First-principles data

- Ca2ScN3 (No. 71): r²SCAN (remark: doubtful: a missing or small moment may come from starting with too little spin, or none) density of states within about 0.2 eV of the Fermi level 0.951 states/eV per atom, Drude plasma energy (mean over directions) 3.661 eV, resistivity times mean free path, ρλ (mean over directions) 10.39 10⁻¹⁶ Ω m²
- Ru2AlNi (No. 25): r²SCAN density of states within about 0.2 eV of the Fermi level 0.615 states/eV per atom, mean Fermi velocity 3.464 10⁵ m/s, Drude plasma energy (mean over directions) 4.346 eV, resistivity times mean free path, ρλ (mean over directions) 11.40 10⁻¹⁶ Ω m²
- Zr3MoSi2 (No. 42): vdW-DF3-opt2 density of states within about 0.2 eV of the Fermi level 0.639 states/eV per atom
- Pt3Ni2Cu (No. 123): r²SCAN density of states within about 0.2 eV of the Fermi level 0.839 states/eV per atom, spin polarisation near the Fermi level -58.22 %, largest spin moment on one atom 1.007 μB
- Ga5N2Sb3 (No. 44): r²SCAN density of states within about 0.2 eV of the Fermi level 0.215 states/eV per atom
- MgTiZn (P4/nmm): HSE density of states within about 0.2 eV of the Fermi level 0.491 states/eV per atom
- ε-FeSi-type NiSi, -2.4% uniaxial deformation along [001]: HSE density of states within about 0.2 eV of the Fermi level 0.183 states/eV per atom, energy relative to the unstrained cell -0.863 meV/atom, uniaxial stress, positive in tension 0.179 GPa
- La2Zn2Sn (No. 71): r2SCAN+rVV10+SOC density of states within about 0.2 eV of the Fermi level 0.916 states/eV per atom
- CoPdNi4 (No. 156): WC density of states within about 0.2 eV of the Fermi level 1.416 states/eV per atom, spin polarisation near the Fermi level -74.28 %, largest spin moment on one atom 1.773 μB
- CSi2 (I41/amd): HSE density of states within about 0.2 eV of the Fermi level 0.078 states/eV per atom
- Y2RuCo3 (No. 166): HSE density of states within about 0.2 eV of the Fermi level 0.377 states/eV per atom, spin polarisation near the Fermi level -4.83 %, elastic constant C11 26.58 GPa, elastic constant C12 206.5 GPa, elastic constant C13 75.64 GPa, elastic constant C33 167.4 GPa
- CaRh3GaGe (No. 187): N12 density of states within about 0.2 eV of the Fermi level 0.477 states/eV per atom
- Hf2PtPd (No. 123): r²SCAN density of states within about 0.2 eV of the Fermi level 0.815 states/eV per atom, mean Fermi velocity 5.582 10⁵ m/s, Drude plasma energy (mean over directions) 6.301 eV, Drude plasma energy (in the basal plane) 6.172 eV, Drude plasma energy (along c) 6.552 eV, resistivity times mean free path, ρλ (mean over directions) 7.516 10⁻¹⁶ Ω m²
- γ''-NbNi3 (No. 139): vdW-DF-cx density of states within about 0.2 eV of the Fermi level 0.422 states/eV per atom, mean Fermi velocity 4.020 10⁵ m/s
- PbSc2RuO6 (No. 146): PBEsol+SOC density of states within about 0.2 eV of the Fermi level 0.471 states/eV per atom, largest spin moment on one atom 1.353 μB, largest orbital moment on one atom, in size 0.098 μB
- ω-Ta (P6/mmm): BLYP density of states within about 0.2 eV of the Fermi level 1.113 states/eV per atom, mean Fermi velocity 4.504 10⁵ m/s
- HfGa5 (No. 65), using the HfAl5 cell parameters: LAK density of states within about 0.2 eV of the Fermi level 0.407 states/eV per atom
- WVC2 (No. 166): HISS+SOC density of states within about 0.2 eV of the Fermi level 0.390 states/eV per atom, mean Fermi velocity 7.678 10⁵ m/s
- Ga2Al (P4/mmm): SOGGA (remark: doubtful) density of states within about 0.2 eV of the Fermi level 0.409 states/eV per atom
- full-Heusler Co2FeAl, uniaxial ε_[001] = -3.6%, ε_⊥ = 0: MVS density of states within about 0.2 eV of the Fermi level 0.450 states/eV per atom, mean Fermi velocity 4.591 10⁵ m/s, spin polarisation near the Fermi level -25.61 %, largest spin moment on one atom 2.946 μB [experiment: CoFe0.5Al0.5 (Pm-3m): ordered moment = 2.68 μB (film, 10 nm, for Fe, 300 K, XMCD sum rules)]
- Fe5Ir (C2/m): r²SCAN density of states within about 0.2 eV of the Fermi level 0.508 states/eV per atom, spin polarisation near the Fermi level -20.34 %, largest spin moment on one atom 2.949 μB
- GeSi4C4Sn (No. 156): r²SCAN density of states within about 0.2 eV of the Fermi level 0.108 states/eV per atom
- YZrAs2 (R-3m): GGA-PBEsol density of states within about 0.2 eV of the Fermi level 0.421 states/eV per atom, mean Fermi velocity 5.850 10⁵ m/s, shear modulus (Hill average) 62.14 GPa, Young's modulus (Hill average) 155.7 GPa, elastic constant C11 183.3 GPa, elastic constant C12 51.90 GPa
- V4GaSnC2 (No. 187): HSE density of states within about 0.2 eV of the Fermi level 0.402 states/eV per atom, shear modulus (Hill average) 114.6 GPa, Young's modulus (Hill average) 286.3 GPa, elastic constant C11 324.6 GPa, elastic constant C12 104.8 GPa, elastic constant C13 136.6 GPa
- C40 VSi2 (No. 180): mBEEF density of states within about 0.2 eV of the Fermi level 0.532 states/eV per atom, energy relative to the P6422 structure 0.00 meV/atom
- CaNiSn (No. 129), using the CaNiGe cell parameters: HSE density of states within about 0.2 eV of the Fermi level 0.485 states/eV per atom
- Ti2HfBi (No. 123): HSE density of states within about 0.2 eV of the Fermi level 0.626 states/eV per atom, mean Fermi velocity 3.362 10⁵ m/s, shear modulus (Hill average) 59.53 GPa, Young's modulus (Hill average) 153.0 GPa, elastic constant C11 163.2 GPa, elastic constant C12 125.1 GPa
- WP2 (No. 71): MS0 density of states within about 0.2 eV of the Fermi level 0.427 states/eV per atom
- Pt2ZrS3Se3 (P3m1), at 2 GPa: rVV10 density of states within about 0.2 eV of the Fermi level 0.128 states/eV per atom
- Nb2AuC (No. 160): r2SCAN+SOC density of states within about 0.2 eV of the Fermi level 0.663 states/eV per atom, mean Fermi velocity 3.896 10⁵ m/s
- Ta2MoSi2 (No. 127): HSE density of states within about 0.2 eV of the Fermi level 0.412 states/eV per atom
- Ta2Ti2CN3 (Pm): r²SCAN density of states within about 0.2 eV of the Fermi level 0.365 states/eV per atom, spin polarisation near the Fermi level 24.99 %, largest spin moment on one atom 0.562 μB